Simulation summary

## TiTaNbN3 (P3m1)
PET-OMAD-S (machine-learned potential) results
ΔEf: -1.43 eV atom⁻¹

## GeSi7 (P-43m)
GFN1-xTB (tight binding) results
cell volume per atom: 22.3 Å^3/atom

## hexagonal YNbSe₂Te₂ (P6̄m2, no. 187), 8 GPa
rev-vdW-DF2 results
density of electronic states g(E) within roughly 0.2 eV on either side of the Fermi level: 1.024 states/eV per atom

## tetragonal NbZrSi₂O₈ (I4̄m2, no. 119), uniaxial [001] strain of +3.6%
GGA-PBE results
density of electronic states g(E) within roughly 0.4 eV on either side of the Fermi level: 0.285 states/eV per atom

## rhombohedral silicon carbide (R3̄m, no. 166)
LDA results
cell volume per atom: 10.8 Å^3/atom
observed: SiC (R3m): volume 10.35 Å³/atom (diffraction)

## monoclinic Co₂SnWO₇ (Cm, no. 8)
GGA-PBEsol results
cell volume per atom: 13.3 Å^3/atom

## tetragonal Fe₂PCl (P4mm, no. 99), uniaxial [110] strain of +2%
rev-vdW-DF2 results
net spin moment: 1.07 μB per atom

## β′-AgZn (Pm-3m)
GGA-PBEsol results
cell parameter a: 3.119 Å
crystal density: 9.478 g/cc
avg. NN distance rNN: 2.701 Å
min. NN distance for Ag: 2.701 Å
observed: a = 3.156 Å (CsCl type)

## rhombohedral Fe₅Ni (R3̄m, no. 166), -1.6% isotropic strain within the (112̄0) plane
MEAM (force field) results
E_strain: 3.522 meV per atom
avg. in-plane stress (+ = tension): -2.752 GPa

## ordered GaTe₀.₅Se₀.₅, nanosheet
vdW-DF-cx results
wavenumber of the lowest-lying optical phonon at the Brillouin zone centre (negative if imaginary): 45.48 cm-1

## orthorhombic Li₃AgAuF₅ (Imm2, no. 44)
PBE+D3(BJ) results
cell volume per atom: 10.6 Å^3/atom

## monoclinic TaNbW₂As₈ (Cm, no. 8), -2% isotropic strain within the (100) plane
r²SCAN results
calculated energy band gap: 0.00 eV

## cubic CdAs (F4̄3m, no. 216)
PET-MAD-S 1.6 (machine-learned potential) results
relative total energy (Pbca phase taken as zero): 309.3 meV per atom

## trigonal TaMoN (P3m1, no. 156)
PET-OMAD-S (machine-learned potential) results
remark: without LO-TO splitting
top zone-centre optical mode: 542 cm-1

## tetragonal SiGe₅ (I4̄m2, no. 119), 4.5 GPa
Tersoff (force field) results
remark: without LO-TO splitting
top zone-centre optical mode: 461 cm-1

## cubic ordered Sn₀.₈₇₅Ge₀.₁₂₅ (P4̄3m, no. 215), +0.75% isotropic strain within the (110) plane
GGA-PBE results
crystal density: 5.289 g/cc
avg. NN distance rNN: 2.797 Å
minimum first-shell coordination distance d_min of Sn: 2.747 Å
distance from tin to the furthest atom in its first coordination sphere: 2.882 Å
perpendicular strain ε⊥ along the (110) normal: -0.493 %